Computed values

| Compound | Symmetry | Case | Theory | Volume [Å³ per atom] | lab value |
|---|---|---|---|---|---|
| hexagonal SnCu3 | P63/mmc | - | hybrid DFT (HSE06) | 14.4 | SnCu3 (Cmcm): volume = 14.27 Å³/atom (293 K, diffraction) |
| Zn6SeSTe4 | I222 | -1.6% biaxial strain in the (010) plane | hybrid DFT (HSE06) | 23.4 | - |
| tetragonal SnZn2SiAs4 | I-42m | at 1 GPa | HISS | 22.7 | - |
| orthorhombic Al2GaScN4 | Cmmm | at 16 GPa | DFT (r2SCAN) | 8.9 | - |
| orthorhombic AlMnF5 | Immm | +1.6% biaxial strain in the (100) plane | DFT (PBEsol) | 12.5 | unstrained AlMnF5 (Cmcm): volume = 12.03 Å³/atom (diffraction) |
| rhombohedral Pb3Mg2S3Se2 | R-3m | - | hybrid DFT (HSE06) | 24.0 | - |
| tetragonal Zr2N | I41/amd | +4.5% biaxial strain in the (001) plane | DFT (r2SCAN) | 17.3 | - |
| monoclinic Ti2SSe3 | Pm | - | r²SCAN+D3(BJ) | 21.2 | - |
| In3Al2GaN6 | C2/m | - | HISS | 10.3 | - |
| rhombohedral NbSnPb2O6 | R3m | - | DFT (r2SCAN) | 14.1 | - |
| CrCo2 | Immm | - | PET-OMat-S (machine-learned potential) | 10.7 | - |
| monoclinic Hg3Zn2MgSe4Te2 | Cm | - | AM05 | 27.9 | - |